Calculated properties

We ran PBE on HfVN2 (P4/mmm) (remark: not the ground state) and found that its net magnetic moment is 0.38 μB/atom.
We ran PBE on MoReS4 (P-6m2, no. 187) and found that its net magnetic moment is 0.11 μB/atom.
We ran optB86b-vdW on Fe3Co4Ni5 (Pmmm, no. 47) and found that its net magnetic moment is 1.47 μB/atom.
When Mg3Tm (Pm-3m, no. 221) is calculated with r2SCAN+rVV10, the net magnetic moment is 0.39 μB/atom.
We ran PBE on LaFe2SbO6 (R32, no. 155) (remark: not the ground state; doubtful) and found that its net magnetic moment is 0.65 μB/atom.
When CaMnBi2 (P4/nmm) is calculated with LDA, the net magnetic moment is 0.00 μB/atom.
When FeCo6Pt7 (P4/mmm, no. 123) (at 2.5 GPa) is calculated with PBE, the net magnetic moment is 1.22 μB/atom.
We ran optB88-vdW on ordered Zr0.5Ti0.5Cl3 (P-31m, no. 162) and found that its net magnetic moment is 0.07 μB/atom.
We ran HSE06 on an atomically thin sheet of ordered VCl1.5Br1.5 and found that its net magnetic moment is 0.50 μB/atom.
When FeSb2 (I4/mcm, no. 140) is calculated with rVV10 (remark: not the ground state), the net magnetic moment is 0.76 μB/atom.
When GaVTe4 (P2/m) (-1.5% uniaxial strain along [001]) is calculated with PBE+D3(BJ), the net magnetic moment is 0.00 μB/atom.
We ran PBEsol on Fe2CoNi (P4/mmm, no. 123) (remark: doubtful) and found that its net magnetic moment is 1.94 μB/atom.
When RuNbO4 (Cmmm) is calculated with AM05, the net magnetic moment is 0.15 μB/atom.
We ran r2SCAN on Mn2NH (R-3m) (on the lattice of Mn2NF) and found that its net magnetic moment is 2.31 μB/atom.
When unstrained FePd (disordered fcc, Fm-3m) is measured, the saturation moment per atom is 1.5 μB (298 K, atomically disordered). We ran PBEsol on FePd (P63/mmc) (+3.6% shear strain between [1-100] and [0001]) and found that its net magnetic moment is 1.57 μB/atom.
When SrLa2MnO5 (I4/mcm, no. 140) is calculated with r2SCAN, the net magnetic moment is 0.00 μB/atom.
When SrNi5 (P6/mmm, no. 191) is calculated with LDA, the net magnetic moment is 0.00 μB/atom.
When V3Mn3Sn2 (Pm) (-1% uniaxial strain along [010]) is calculated with PBEsol, the net magnetic moment is 0.46 μB/atom.
We ran PBEsol on Mn2NiCdSb2 (R3m, no. 160) and found that its net magnetic moment is 1.24 μB/atom.
When LiMnO2 (Fddd, no. 70) is calculated with LDA, the net magnetic moment is 0.00 μB/atom.
We ran PBE on ZnMn2O4 (I41/amd, no. 141) (remark: not the ground state) and found that its net magnetic moment is 1.14 μB/atom.
When LaVO3 (R-3c, no. 167) (+1.5% shear strain between [11-20] and [1-100]) is calculated with PBEsol, the net magnetic moment is 0.40 μB/atom.
When TiNbO4 (I-4m2, no. 119) is calculated with PBEsol, the net magnetic moment is 0.10 μB/atom.
When LiFePO4 (orthorhombic olivine, Pnma) is measured, the saturation moment per atom is 0.6286 μB (single crystal, in a saturating field, 5 K, pulsed-field magnetization). When LiFePO4 (I-4, no. 82) (spins ferromagnetic) is calculated with PBEsol, the net magnetic moment is 0.57 μB/atom.